First-principles data

Q: What does HSE give for sodium holmium titanium oxide (NaHoTi2O6) (No. 11) (remark: 4f levels left out)?
A: The calculated band gap is 3.87 eV.

Task: estimate the HSE result for KPt2Se3 (R-3m).
Answer: calculated band gap 1.62 eV

Q: What does Boltzmann equation in PET-MAD, on a structure that the potential relaxed and DFT didn't give for potassium lithium oxide (KLiO) (No. 64) (temperature: 300)?
A: The mean lattice thermal conductivity at 300 K by the Boltzmann equation in a learned potential is 1.82 W/(m K), the lattice thermal conductivity in its best direction at 300 K by the Boltzmann equation in a learned potential is 2.31 W/(m K), the lattice thermal conductivity in its worst direction at 300 K by the Boltzmann equation in a learned potential is 0.94 W/(m K), the ratio of the best direction's lattice thermal conductivity to the worst's at 300 K by the Boltzmann equation in a learned potential is 2.47, the mean lattice thermal conductivity with one isotope of each element at 300 K by the Boltzmann equation in a learned potential is 1.87 W/(m K) and the mean width of the phonons, as a share of their frequency, at 300 K by the Boltzmann equation in a learned potential is 8.0 %.

Task: estimate the r²SCAN result for strontium osmium oxide (SrOsO3) (No. 221).
Answer: least plasma energy over polarisations 0.53 eV, share of sunlight that a flat surface absorbs 52 %, plasmonic quality −ε1/ε2 at 633 nm 0.79, reflectance at 633 nm 29 %, transmittance of daylight through a film 10 nm thick 94 % and contrast of the reflectance between polarisations at 633 nm 81 points

Q: What does r²SCAN give for Li13Sn5 intermetallic (No. 164)?
A: The formation energy is -0.44 eV per atom.

Q: What does r²SCAN, of the electrons alone, at long wavelengths give for barium niobium vanadium oxide (Ba2Nb3VO12) (No. 1)?
A: The refractive index is 2.193 and the birefringence is 0.080.

Q: What does r²SCAN give for D023 MgAg3?
A: The magnetic moment is 0.00 μB per atom.

Task: estimate the anisotropic Eliashberg theory in r²SCAN result for La2Ru4BP3 (No. 99).
Answer: superconducting temperature by anisotropic Eliashberg theory in r2SCAN 1.5 K

Q: What does derived from perturbation theory for the dielectric response (r²SCAN) give for lead zirconium sulfide (Pb2ZrS4) (No. 139)?
A: The largest principal refractive index is 3.42 and the largest principal Born charge of Zr is 7.76 e.

Task: estimate the r²SCAN, averaged at 300 K result for calcium tin nitride (CaSnN2) (No. 194).
Answer: mean hole mass 0.71 mₑ

Q: What does HSE give for cesium chromium telluride (CsCrTe2) (No. 166)?
A: The calculated band gap is 1.05 eV.

Q: What does r²SCAN give for BaRu2Sb2 (I4/mmm)?
A: The mean ε2 of the transitions between bands from 800 to 2500 nm is 17.5, the mean absorption of a small sphere in water from 700 to 1350 nm is 6.7 μm² per μm³ and the mean absorption of a small sphere in water from 400 to 700 nm is 19.0 μm² per μm³.

Task: estimate the a calculation of effective masses (r²SCAN on HSE06's structure, without spin-orbit coupling) result for Na2Ca3AuSb3 (Imm2).
Answer: mean hole mass 1.23 mₑ, density-of-states mass of the electrons 0.71 mₑ, electron mass in the lightest direction 0.13 mₑ, electron mass in the heaviest direction 0.84 mₑ, electrons' distance to the next band at their edge 0.77 eV and density-of-states mass of the holes 2.60 mₑ

Q: What does isotropic Eliashberg theory in r²SCAN give for A15 Nb3Sn (No. 223)?
A: The superconducting temperature by isotropic Eliashberg theory in r2SCAN is 34.6 K.
In the lab, it shows a superconducting temperature of 18 K (zero field).

Task: estimate the HSE result for Li2BaGeS4 (No. 121).
Answer: calculated band gap 3.15 eV
Measurements on it find a band gap of 3.66 eV (tetragonal).

Task: estimate the HSE result for silver bismuth telluride (AgBiTe2) (No. 43).
Answer: calculated band gap 0.45 eV
In the lab, AgBiTe2 (rocksalt (B1), Fm-3m) shows a band gap of 0.3 eV.

Q: What does r²SCAN give for sodium strontium rhenium oxide (NaSr2ReO6) (No. 14)?
A: The magnetic moment is 0.00 μB per atom.

Q: What does r²SCAN give for Sm2Hf2O7 pyrochlore?
A: The formation energy is -3.83 eV per atom.

Task: estimate the HSE result for rubidium thallium indium bromide (RbTl2In2Br5) (No. 3).
Answer: calculated band gap 2.57 eV

Task: estimate the r²SCAN result for BaAu intermetallic (No. 62).
Answer: volume 33.5 Å³ per atom
Experiment gives it a volume of 32.83 Å³/atom (diffraction).

Q: What does r²SCAN give for HfTiRe2 intermetallic (No. 225)?
A: The rise of pressure for each kelvin at fixed volume and 300 K by r2SCAN is 4.38 MPa/K and the absolute value of the mean linear thermal expansion at 300 K by r2SCAN is 6.5 10⁻⁶/K.

Q: What does r²SCAN with spin-orbit coupling give for PbSbO2I (No. 107)?
A: The spin splitting at the valence edge in r2SCAN is 8 meV, the spin splitting at the conduction edge in r2SCAN is 216 meV, the Rashba coefficient of the conduction edge in r2SCAN is 1.26 eV Å, the share of the conduction edge's spins on one axis in r2SCAN is 50 % and the valley splitting of the valence edge in r2SCAN is 8 meV.

Q: What does r²SCAN give for LuSc2Ru intermetallic (No. 121)?
A: The calculated band gap is 0.00 eV.

Q: What does r²SCAN+D4 give for rhombohedral CuI (No. 166)?
A: The density is 5.97 g/cm³ and the energy above competing phases is 19 meV/atom.
When CuI (F-43m) is measured, the density is 5.63 g/cm³ (298 K).

Q: What does r²SCAN+D4 give for NbNS (Pmmn)?
A: The formation energy is -1.07 eV per atom.

Q: What does r²SCAN+rVV10 give for lithium iridium hydride (Li4IrH4) (No. 87)?
A: The magnetic moment is 0.00 μB per atom.

Task: estimate the r²SCAN result for TiMoRe (P-3m1).
Answer: volume 15.2 Å³ per atom

Task: estimate the r²SCAN result for V6IrSi (Pm-3).
Answer: plasma energy in r2SCAN 3.20 eV, resistivity at 300 K of a square wire 8 nm wide in r2SCAN 103.9 μΩ cm, phonon-limited resistivity at 77 K by Ziman's formula in r2SCAN 9.05 μΩ cm, rise of the phonon-limited resistivity with temperature at 300 K 0.39 % per K, Drude lifetime of the electrons at 300 K in r2SCAN 5.2 fs and ratio of the highest to the lowest resistivity by direction in r2SCAN 1

Task: estimate the r²SCAN result for URu3B (Pm-3m).
Answer: magnetic moment 0.18 μB per atom

Task: estimate the r²SCAN+rVV10 result for cesium yttrium telluride (CsYTe2) (No. 166).
Answer: electron effective mass 0.65 electron masses

Task: estimate the r²SCAN result for layered perovskite Rb2MgF4.
Answer: density 3.95 g/cm³ and energy above competing phases -9 meV/atom

Task: estimate the r²SCAN result for thallium copper scandium chloride (Tl2CuScCl6) (No. 225).
Answer: magnetic moment 0.00 μB per atom